Computed values

| Formula | Symmetry | System | Method | Result | measured |
|---|---|---|---|---|---|
| monoclinic AgCuB<sub>2</sub>S<sub>2</sub>Se<sub>2</sub> | C2, no. 5 | +1.6% biaxial strain in the (010) plane | DFT-PBEsol | energy relative to the unstrained cell 2.895 meV/atom; mean in-plane stress, positive in tension 1.766 GPa | - |
| hexagonal Ti<sub>3</sub>Zr<sub>3</sub>Ge<sub>2</sub>P | P-62m, no. 189 | - | r2SCAN+SOC | volume 17.5 Å³/atom | - |
| Sc5AuS8 | F-43m | - | DFT-PBEsol | calculated smallest direct gap 0.842 eV | - |
| tetragonal Sb<sub>4</sub>GaNAs<sub>4</sub> | I-4, no. 82 | - | AM05 | volume 23.6 Å³/atom | - |
| tetragonal PbCl<sub>4</sub> | I-42m, no. 121 | at 6 GPa | r2SCAN+D3(BJ) | volume 23.7 Å³/atom | PbCl4 (C2/c) at ambient pressure: volume = 30.40 Å³/atom (150 K, diffraction) |
| rhombohedral Zn<sub>3</sub>Cd<sub>4</sub>S<sub>6</sub>Se | R3m, no. 160 | at 3 GPa | r2SCAN0 | volume 22.2 Å³/atom | - |
| ZnO | P42/mnm | +1.6% uniaxial strain along [001] | DFT-HSE06 | calculated smallest direct gap 2.383 eV | unstrained ZnO (P63mc): band gap = 3.2 eV (300 K) |
| ilmenite-type ZnTiO3 | R-3 | +2.4% biaxial strain in the (0001) plane, other dimensions held | SG4 | calculated smallest direct gap 3.043 eV | unstrained ZnTiO3 (R-3): band gap = 3.06 eV |
| CuAu-ordered InCuS<sub>2</sub> | - | +1% biaxial strain in the (001) plane | DFT-r2SCAN | lowest optical phonon at the zone centre (negative if imaginary) 66.36 cm⁻¹ | - |
| monoclinic BiAgO<sub>2</sub> | C2/m, no. 12 | - | r2SCAN+rVV10 | formation energy -0.84 eV/atom | - |
| triclinic ZnCdMgS<sub>3</sub> | P1, no. 1 | - | DFT-r2SCAN | hole mass (harmonic mean over directions) 0.505 m_e; shear modulus (Hill average) 23.22 GPa; Young's modulus (Hill average) 62.28 GPa; Poisson's ratio (Hill average) 0.341; longitudinal speed of sound in a polycrystal 5.115 km/s | - |
| tetragonal Zn<sub>4</sub>HfSc<sub>3</sub> | P4/mmm, no. 123 | - | vdW-DF3-opt1 | density of states within about 0.2 eV of the Fermi level 0.918 states/eV per atom | - |